Simulation summary

| Formula | Space group | Case | measured | Theory | Remark | Result |
|---|---|---|---|---|---|---|
| ZrGa$_7$ | Fm-3m | - | - | GAM | - | ΔH$_f$ -0.40 eV atom⁻¹ |
| Mg$_3$Zn$_2$Sn | P4/mmm | - | - | HSE06 | doubtful | DOS near E$_F$ (about ±0.4 eV) 0.306 states/eV per atom |
| monoclinic ZrO$_2$ | P2$_1$/c | - | highest zone-centre phonon 753 cm⁻¹ (monoclinic, powder, Raman spectroscopy) | r²SCAN | without LO-TO splitting | highest-frequency Γ mode without LO–TO splitting 748 cm^-1 |
| PdAuZn | I4mm | - | - | HSE06 | - | bulk modulus B$_0$ 140 GPa |
| LaPdMnGe$_2$ | I-4m2 | +2% isotropic strain within the (110) plane | - | WC | - | magnetization M 0.77 μB per atom |
| AlW3 | P4/mmm | - | - | HSE06 | - | mean atomic volume 15.4 Å^3/atom |
| Sc$_2$BiSe | R-3m | - | - | HSE06 | - | DOS near E$_F$ (about ±0.2 eV) 0.419 states/eV per atom; mean Fermi speed 5.386 10⁵ m/s; G$_{Hill}$ 45.51 GPa; modulus of elasticity (Hill average) 113.6 GPa; elastic tensor component C$_{11}$ 128.6 GPa; elastic tensor component C$_{12}$ 36.70 GPa |
| Mg3Zn2O5 | Immm | - | - | GGA-PBEsol | - | lowest zone-center optical phonon frequency (negative if imaginary) 127.1 cm^-1; lattice thermal conductivity (κ$_{xx}$ + κ$_{yy}$ + κ$_{zz}$)/3 at 300 K 11.93 W m⁻¹ K⁻¹; average lattice thermal conductivity of the isotopically pure crystal at 300 K 12.14 W m⁻¹ K⁻¹ |
| RbKMgGeO$_4$ | I-4 | - | - | r²SCAN | - | electron band mass 0.41 m_e |
| Cu$_2$GaAl$_3$ | P-4m2 | - | - | HSE06 | - | DOS near E$_F$ (about ±0.2 eV) 0.246 states/eV per atom |
| Sr$_2$CaPbTe$_4$ | P2/m | ε_[001] = +0.5%, uniaxial | - | BEEF-vdW | - | lowest zone-center optical phonon frequency (negative if imaginary) 36.61 cm^-1 |
| Mg$_3$Cu$_2$In | P4/mmm | at the lattice parameters of Mg$_3$Au$_2$In | - | SG4 | - | lowest zone-center optical phonon frequency (negative if imaginary) 64.34 cm^-1 |
| YZrAg$_2$ | Amm2 | - | - | HSE06 | - | computed band gap 0.00 eV |
| Mo$_2$Ru$_3$Ni | P-6m2 | [11-20]–[1-100] shear strain: +2.25% | - | SevenNet-l3i5 (machine-learned potential) | - | strain energy per atom 0.802 meV/atom; stress in shear 0.827 GPa |
| rutile MoO$_2$ | - | [110]–[001] shear strain: +2.4% | - | HSE06 | - | computed band gap 0.00 eV |
| CdHg$_2$S$_2$Se | Cmc2$_1$ | - | - | GAM | - | G$_{Hill}$ 14.71 GPa; modulus of elasticity (Hill average) 39.35 GPa; Hill-averaged Poisson ratio 0.337; v$_L$ (polycrystal) 3.106 km/s; shear sound speed (polycrystalline) 1.539 km/s; θ$_D$ from elastic constants 166.9 K |
| CsK4H5 | C2/m | -0.5% biaxial strain in the (001) plane | - | r²SCAN | - | longest center-to-vertex distance in the Cs coordination polyhedron 3.068 Å; (001) out-of-plane strain 0.262 % |
| Hg$_2$Ge$_2$P$_3$Bi | C2 | - | - | r²SCAN | - | G$_{Hill}$ 27.11 GPa; modulus of elasticity (Hill average) 70.76 GPa; Hill-averaged Poisson ratio 0.305; v$_L$ (polycrystal) 3.711 km/s; shear sound speed (polycrystalline) 1.965 km/s; θ$_D$ from elastic constants 223.4 K |
| Nb3Ru6MnFe2 | Immm | - | - | LDA | doubtful: the average over energy may be far from the value at the Fermi level itself, and can even change the other way | DOS near E$_F$ (about ±0.4 eV) 0.921 states/eV per atom |
| SiGe3N4O2 | P1 | - | - | GGA-PBEsol | - | bulk modulus B$_0$ 88 GPa |
| Zn3S2Te | P63mc | - | - | LDA | doubtful: the gap is so narrow that the bands may be crossed or inverted | computed E$_g$^dir 0.103 eV |
| NbW$_4$VC$_6$ | P-6m2 | - | - | r²SCAN | - | ΔH$_f$ -0.22 eV atom⁻¹ |
| WMo$_3$C$_4$ | Pmm2 | - | - | TM | - | DOS near E$_F$ (about ±0.2 eV) 0.195 states/eV per atom |
| YZrTaO$_6$ | P4$_2$nm | - | - | r²SCAN | - | density ρ 6.463 g/cc; mean nearest-neighbour distance 2.033 Å; a-axis lattice constant 4.897 Å; c lattice constant 9.792 Å; average Y-site bond length (6 nearest neighbors) 2.253 Å |